Calculated properties

* NiPtB2 (space group I-4m2), at 4.5 GPa: r²SCAN-L volume 12.2 Å³/atom
* Sr2NI (space group P63/mmc, hexagonal), at a pressure of 0.5 GPa: r²SCAN volume 26.8 Å³/atom [lab value: Sr2NI (R-3m) at ambient pressure: volume = 26.69 Å³/atom (150 K, diffraction)]
* Li2MgBr4 (lithium magnesium bromide) (space group Cmmm, orthorhombic): WC volume 23.2 Å³/atom
* Pb2Zn3S3Te2 (space group R3m): PBEsol (remark: without LO-TO splitting) highest zone-center phonon 298 cm-1
* Hf3TeSe (space group Cmcm, orthorhombic): MACE-MPA-0 (machine-learned potential) (remark: doubtful: it includes the strain energy of another functional's geometry) formation energy -0.76 eV/atom
* Na3As-type Na3Sb, at a pressure of 8 GPa: PBEsol lowest optical phonon at the zone centre (negative if imaginary) -26.19 cm⁻¹
* ICl3 (space group P-1, triclinic), at a pressure of 6 GPa: PET-OMAD-S+D3(BJ) (machine-learned potential) lowest optical phonon at the zone centre (negative if imaginary) 66.57 cm⁻¹
* Hg6SSe2Te3 (space group Pm, monoclinic): r²SCAN density 7.743 g/cm³, mean distance to the nearest neighbour 2.681 Å, lattice constant a 7.740 Å, lattice constant b 4.489 Å, lattice constant c 10.96 Å, β of the conventional cell 90.39 °
* Nb4VCN4 (space group P-6m2): r²SCAN formation energy -1.09 eV/atom
* CdBi2Te2Se2 (space group C2, monoclinic): PBEsol formation energy -0.20 eV/atom
* AgZnBi (space group C2/m): PBEsol lowest optical phonon at the zone centre (negative if imaginary) 45.79 cm⁻¹
* Sb6S3Se2Te4 (space group Cm, monoclinic): r²SCAN+D3(BJ) electron effective mass 0.16 m_e
* InSBr (space group Pmn21, orthorhombic): r²SCAN+D3(BJ) lowest optical phonon at the zone centre (negative if imaginary) 35.65 cm⁻¹
* SrGeS2 (space group R-3m, rhombohedral): LDA volume 22.8 Å³/atom
* WAl4 (space group I4/m): r²SCAN+SOC volume 15.1 Å³/atom
* AgAlS2 (silver aluminum sulfide) (space group P3m1, trigonal), +1.5% biaxial strain in (11-20), no Poisson relaxation: PET-OMAD-S (machine-learned potential) energy relative to the unstrained cell 4.947 meV/atom, mean in-plane stress, positive in tension 2.875 GPa
* CaFe2Si2 (calcium iron silicide) (space group I4/mmm, tetragonal), +2% strain applied along the [100] axis: LDA density of states within about 0.2 eV of the Fermi level 0.931 states/eV per atom, spin polarisation near the Fermi level -54.21 %, largest spin moment on one atom 1.355 μB
* intermetallic ZrIr2In (space group Pmmm, orthorhombic): r²SCAN lattice constant a 3.114 Å, lattice constant b 3.633 Å, lattice constant c 6.099 Å, density 14.21 g/cm³, mean distance to the nearest neighbour 2.834 Å
* Ag5BrI4 (space group I4/mmm, tetragonal), ε_biax = +1% in the (110) plane: r²SCAN strain normal to the (110) plane -1.001 %
* W2AlInO8 (tungsten aluminum indium oxide) (space group Cm, monoclinic): HSE06 density 8.163 g/cm³, mean distance to the nearest neighbour 1.930 Å, lattice constant a 9.305 Å, lattice constant b 5.919 Å, lattice constant c 4.717 Å, β of the conventional cell 93.25 °
* Nb2Zr4B3C (space group C2, monoclinic): HSE06 lowest optical phonon at the zone centre (negative if imaginary) 134.3 cm⁻¹
* BaScSiF (space group P4/nmm, tetragonal), ε_biax = +1.5% in the (100) plane: r²SCAN calculated smallest direct gap 0.828 eV
* PrRhSi (space group P4/nmm): PBEsol volume 19.0 Å³/atom
* BaMg2AgAl (space group I4mm): PBEsol bulk modulus 40 GPa